DFT results

With r²SCANh, we obtain for Cd3HgMg8S12 (No. 1) a formation enthalpy of -1.35 eV atom⁻¹.
With r²SCAN, we obtain for wolframite-type NbScO4 (No. 13) a formation enthalpy of -3.36 eV atom⁻¹.
Calculations on SnCd3Li3 (No. 166) with r²SCAN yield a formation enthalpy of -0.29 eV atom⁻¹.
Calculations on Ti2ReOs (Fm-3m) with r²SCAN+rVV10 yield a formation enthalpy of -0.62 eV atom⁻¹.
Calculations on ZnCa15Sr8Sb16 (No. 8) with HSEsol yield a formation enthalpy of -1.14 eV atom⁻¹.
Calculations on MgHfN2 (R-3m) with r²SCAN yield a formation enthalpy of -1.67 eV atom⁻¹.
With HSE06, we obtain for Sr2CaB2O6 (No. 12) a formation enthalpy of -2.96 eV atom⁻¹.
With rev-vdW-DF2, we obtain for V2FeSe5 (No. 63) a formation enthalpy of -0.61 eV atom⁻¹.
With r²SCAN, we obtain for Sr11Lu24MgO48 (Imm2) a formation enthalpy of -3.58 eV atom⁻¹.
With r²SCAN, we obtain for La5PTe4 (No. 139) a formation enthalpy of -1.83 eV atom⁻¹.
With r²SCAN+rVV10, we obtain for Mg4Li15Ge (No. 123) a formation enthalpy of -0.08 eV atom⁻¹.
Calculations on CdBaPF (No. 129) with r²SCAN+rVV10 yield a formation enthalpy of -2.08 eV atom⁻¹.
Calculations on Ga2Sr3O6 (No. 146) with r²SCAN yield a formation enthalpy of -2.63 eV atom⁻¹.
With r²SCAN, we obtain for Pt2CoV (No. 123) a formation enthalpy of -0.43 eV atom⁻¹.
With HSE06, we obtain for alpha-Mg2C3 a formation enthalpy of 0.16 eV atom⁻¹. When it is measured, the formation enthalpy is 79.5 kJ/mol, or 0.165 eV/atom (298 K).
Calculations on perovskite IrSrO3 with r²SCAN yield a formation enthalpy of -1.79 eV atom⁻¹.
With r²SCAN, we obtain for MgSc3C4 (No. 71) a formation enthalpy of -0.01 eV atom⁻¹.
With r²SCAN, we obtain for Sc5TiN6 (C2/m) a formation enthalpy of -2.15 eV atom⁻¹.
With r²SCAN+U, we obtain for Cr7PrBa8F40 (No. 1) a formation enthalpy of -3.68 eV atom⁻¹.
Calculations on Zr6AlN3 (No. 11) with r²SCAN yield a formation enthalpy of -1.26 eV atom⁻¹.
With r²SCAN, we obtain for Nb2MnTe6 (No. 12) a formation enthalpy of -0.47 eV atom⁻¹.
Calculations on IrF3 (No. 167) with r²SCAN+rVV10 yield a formation enthalpy of -1.56 eV atom⁻¹. Experimentally, IrF3 (R-3c) has a formation enthalpy of -1013 kJ/mol for Ir2F6 (0 K).
With r²SCAN+rVV10, we obtain for γ-GaSe (R3m) a formation enthalpy of -0.67 eV atom⁻¹. Experimentally, GaSe (phase not stated) has a formation enthalpy of -146.4 kJ/mol (298 K).
Calculations on Sc16Mg7SbO32 (No. 215) with r²SCAN0 yield a formation enthalpy of -3.49 eV atom⁻¹.